DFT results

* Na$_2$AuCoO$_4$ in Pm, +1% biaxial strain in the (100) plane: HSE06 hybrid DFT highest spin magnetic moment among all atomic sites 1.789 Bohr magnetons
* HfZrV$_2$Se$_8$ in P2/m, at 1 GPa: HSE06+D3(BJ) highest spin magnetic moment among all atomic sites 1.405 Bohr magnetons
* MnTaSe$_3$ in P2$_1$/m: HSEsol highest spin magnetic moment among all atomic sites 4.125 Bohr magnetons
* Mg$_2$MnIBr$_5$ in Cm, spins alternating (001) planes: MS0 highest spin magnetic moment among all atomic sites 4.528 Bohr magnetons
* alpha-oxygen (O), at 4.5 GPa: rVV10 highest spin magnetic moment among all atomic sites 0.646 Bohr magnetons
* CrNiSi in Pnma, spins parallel: GGA-PBEsol highest spin magnetic moment among all atomic sites 1.700 Bohr magnetons, mean density of states in a window of roughly ±0.4 eV centred on E$_F$ 0.872 states/eV per atom, spin polarization around the Fermi energy 28.61 %
* V$_6$NiSi in Pm-3: WC (remark: doubtful: the smearing may have much effect on the result) highest spin magnetic moment among all atomic sites 0.000 Bohr magnetons
* Ag2MnSiS4 in I-42m, spins parallel: B3LYP highest spin magnetic moment among all atomic sites 4.202 Bohr magnetons
* CsScMnI$_6$ in P312, +3% biaxial strain in the (0001) plane: r2SCAN meta-GGA highest spin magnetic moment among all atomic sites 4.578 Bohr magnetons
* UCo4In in F-43m: GGA-PBEsol (remark: doubtful) highest spin magnetic moment among all atomic sites 0.794 Bohr magnetons
* Rb$_3$NiO$_2$ in P4$_2$/mnm, spins alternating (001) planes: HSE06 hybrid DFT highest spin magnetic moment among all atomic sites 0.946 Bohr magnetons
* double perovskite barium manganese tungstate: vdW-DF-cx (remark: not the ground state) highest spin magnetic moment among all atomic sites 4.417 Bohr magnetons; vs experimental value: ordered moment = 4.5 μB (for Mn, give or take 0.1, at 2 K, by neutron diffraction, on a powder)
* LaMnWO$_6$ in Cc: PBE+U highest spin magnetic moment among all atomic sites 3.850 Bohr magnetons
* HfVO$_4$ in P-42$_1$m: HSEsol highest spin magnetic moment among all atomic sites 0.995 Bohr magnetons
* Cd2CrAl3O8 in R-3m, on the lattice of Zn2CrAl3O8: r2SCAN meta-GGA highest spin magnetic moment among all atomic sites 2.851 Bohr magnetons
* Pu$_4$SeS$_3$ in Pm-3m: HSEsol highest spin magnetic moment among all atomic sites 5.055 Bohr magnetons
* Mg$_2$CoPN$_4$ in I-42m: vdW-DF-C09 highest spin magnetic moment among all atomic sites 2.349 Bohr magnetons
* Sr2FeNbO6 in C2/m: BLYP (remark: not the ground state) highest spin magnetic moment among all atomic sites 3.938 Bohr magnetons
* C10H14FeN4O12 in P-1, at 8 GPa: rVV10 (remark: doubtful: two programs disagree under rVV10) highest spin magnetic moment among all atomic sites 3.518 Bohr magnetons
* MnNF in Pmn2$_1$, at 8 GPa: LAK highest spin magnetic moment among all atomic sites 2.565 Bohr magnetons
* MnZrO$_3$ in R3c: MS2 highest spin magnetic moment among all atomic sites 4.429 Bohr magnetons
* RbGdTe2 in R-3m: HSE06 hybrid DFT highest spin magnetic moment among all atomic sites 6.884 Bohr magnetons
* BaCoSeSO$_8$ in Cm, spins parallel: BEEF-vdW highest spin magnetic moment among all atomic sites 2.617 Bohr magnetons
* ErSeI in Pmmn, +0.5% biaxial strain in the (001) plane: r2SCAN+D3(BJ) (remark: not the ground state) highest spin magnetic moment among all atomic sites 2.851 Bohr magnetons